{"formula": "aluminum telluride (Al2Te3)", "sg": "No. 9", "xc": "a model fitted to full electron-phonon transport (PBEsol, on bands fitted to HSE06's, with spin-orbit coupling)", "(S²σ)_max for holes [μW/(cm K²)]": 5}
{"formula": "L11 NiCu", "sg": "No. 166", "xc": "DFT (r2SCAN)", "spin polarization of the current (negative for minority spin) [%]": 0.00, "ω_p,min over all directions [eV]": 5.25, "intraband plasma frequency maximised over crystal directions [eV]": 5.92, "resistivity–MFP product [10⁻¹⁶ Ω m²]": 7.8, "minimum ρλ over the transport axes [10⁻¹⁶ Ω m²]": 7.1, "resistivity–mean free path product along the least favorable axis [10⁻¹⁶ Ω m²]": 9.9}
{"formula": "Nd2Zn15Ge2", "sg": "R-3m", "case": "(10-11) surface", "xc": "DFT (r2SCAN)", "E_surf [J/m^2]": 1.0}
{"formula": "SnS2O6F2", "sg": "No. 14", "case": "(11-1) surface", "xc": "r2SCAN+rVV10", "E_surf [J/m^2]": 0.3}
{"formula": "TiV3", "sg": "No. 225", "xc": "DFT (r2SCAN)", "heat of formation [eV/atom]": 0.0}
{"formula": "Zr4AsTe5", "sg": "No. 12", "xc": "r2SCAN+rVV10", "modulus of rigidity [GPa]": 38, "Young's modulus [GPa]": 94}
{"formula": "alpha-PbO2-type tin dioxide", "sg": "No. 60", "expt.": "SnO2 (Pbcn): band gap = 3.74 eV (film, optical transmission)", "xc": "hybrid DFT (HSE06)", "computed direct band gap [eV]": 3.13}
{"formula": "Sr2PdAl2", "sg": "C2/c", "xc": "DFT (r2SCAN)", "modulus of rigidity [GPa]": 21, "Young's modulus [GPa]": 54}
{"formula": "Mn4RuAl5", "sg": "No. 83", "case": "(121) surface", "xc": "DFT (r2SCAN)", "E_vac − E_F [eV]": 4.5}
{"formula": "Cu3ScO6", "sg": "Cmmm", "xc": "Boltzmann equation in the hybrid HSE06", "remark": "without scattering by spins, k-mesh untested", "ratio of maximum to minimum directional lattice thermal conductivity at 300 K from the Boltzmann transport equation with HSE06": 1.14, "min. principal κ_L (300 K, BTE, HSE06) [W m⁻¹ K⁻¹]": 9.89, "average κ_L at 300 K (HSE06, BTE) [W m⁻¹ K⁻¹]": 10.69}
{"formula": "SbTeSe3", "sg": "No. 11", "case": "(10-1) surface", "xc": "r2SCAN+rVV10", "remark": "perhaps lowered by a distortion", "E_surf [J/m^2]": 0.2}
{"formula": "delta-AuSn", "sg": "No. 194", "xc": "DFT (r2SCAN)", "bulk modulus B [GPa]": 86}
{"formula": "CrTiNbO6", "sg": "No. 102", "xc": "r2SCAN+U", "ρ [g/cc]": 4.97, "energy relative to the most stable decomposition products [meV/atom]": 7}
{"formula": "cristobalite-type BAsO4", "sg": "I-4", "xc": "DFT (r2SCAN)", "κ_lat along the a axis at 300 K from the phonon Boltzmann equation in r2SCAN [W m⁻¹ K⁻¹]": 41.74, "component of the lattice thermal conductivity tensor along b at 300 K (DFT-r2SCAN, BTE) [W m⁻¹ K⁻¹]": 41.74, "κ_L,c(300 K) from DFT (r2SCAN) + phonon BTE [W m⁻¹ K⁻¹]": 34.86, "phonon mean free path at 50% cumulative lattice thermal conductivity at 300 K (BTE, r2SCAN) [nm]": 71.1, "directionally averaged lattice thermal conductivity κ_l at 300 K for a monoisotopic composition (Peierls–Boltzmann equation, r2SCAN) [W m⁻¹ K⁻¹]": 39.55, "four-phonon contribution to the total scattering rate of heat-carrying phonons at 300 K (BTE, r2SCAN) [%]": 12.4}
{"formula": "Ni7Al", "sg": "No. 139", "xc": "DFT (PBEsol)", "bulk modulus B [GPa]": 218}
{"formula": "LiZrS2", "sg": "No. 166", "xc": "r2SCAN+rVV10", "modulus of rigidity [GPa]": 45, "Young's modulus [GPa]": 111}
{"formula": "Zn4Te3Se", "sg": "R3m", "xc": "DFT (r2SCAN)", "κ_lat along the a axis at 300 K from the phonon Boltzmann equation in r2SCAN [W m⁻¹ K⁻¹]": 10.22, "component of the lattice thermal conductivity tensor along b at 300 K (DFT-r2SCAN, BTE) [W m⁻¹ K⁻¹]": 10.22, "κ_L,c(300 K) from DFT (r2SCAN) + phonon BTE [W m⁻¹ K⁻¹]": 9.28, "phonon mean free path at 50% cumulative lattice thermal conductivity at 300 K (BTE, r2SCAN) [nm]": 127.6, "directionally averaged lattice thermal conductivity κ_l at 300 K for a monoisotopic composition (Peierls–Boltzmann equation, r2SCAN) [W m⁻¹ K⁻¹]": 10.25, "four-phonon contribution to the total scattering rate of heat-carrying phonons at 300 K (BTE, r2SCAN) [%]": 16.0}
{"formula": "Cu2SnSe2S", "sg": "Cmc21", "xc": "hybrid DFT (HSE06)", "computed direct band gap [eV]": 0.44}
{"formula": "Sc5TeS5", "sg": "No. 12", "xc": "the Boltzmann equation for a metal (on r2SCAN's electron-phonon coupling, with PBEsol's spin-orbit correction)", "conduction-electron mean free path at 300 K calculated with r2SCAN plus any correction for spin-orbit interaction [nm]": 3.8, "resistivity due to phonon scattering at 300 K, calculated with the r2SCAN functional and any correction for spin-orbit interaction [μΩ cm]": 52.20, "r2SCAN resistivity of a square wire of width 8 nm at 300 K, including any spin-orbit correction [μΩ cm]": 55.3, "τ_Drude (300 K, r2SCAN, SOC-corrected where applicable) [fs]": 7.3, "resistivity along the most resistive direction divided by that along the least resistive (r²SCAN, any spin-orbit correction included)": 1.48, "minimum over directions of the phonon-limited resistivity ρ at 300 K (r2SCAN, with SOC correction if any) [μΩ cm]": 43.19}
{"formula": "Sc3TaRu4", "sg": "No. 139", "case": "(001) surface", "xc": "DFT (r2SCAN)", "E_vac − E_F [eV]": 2.8}
{"formula": "MgZrN2", "sg": "I41/amd", "xc": "Boltzmann equation in r2SCAN", "relative coherence contribution to the lattice thermal conductivity at 300 K (BTE, r2SCAN) [%]": 3.62, "κ_L anisotropy (max/min) at 300 K from the r²SCAN phonon BTE": 1.25, "300 K lattice thermal conductivity (LTC) in the lowest-κ direction from r2SCAN Boltzmann transport calculations [W m⁻¹ K⁻¹]": 10.49, "average frequency-normalised phonon linewidth at 300 K (Boltzmann transport, r2SCAN) [%]": 1.79, "orientationally averaged κ_lat at 300 K from r2SCAN [W m⁻¹ K⁻¹]": 12.2}
{"formula": "Hf3Te2", "sg": "No. 139", "xc": "r2SCAN+rVV10", "modulus of rigidity [GPa]": 38, "Young's modulus [GPa]": 94}
{"formula": "Li3Sn4Se8", "sg": "R-3m", "xc": "r2SCAN+rVV10", "heat of formation [eV/atom]": -0.7}
{"formula": "AlSb", "sg": "F-43m", "case": "(210) surface", "xc": "DFT (r2SCAN)", "E_surf [J/m^2]": 0.9}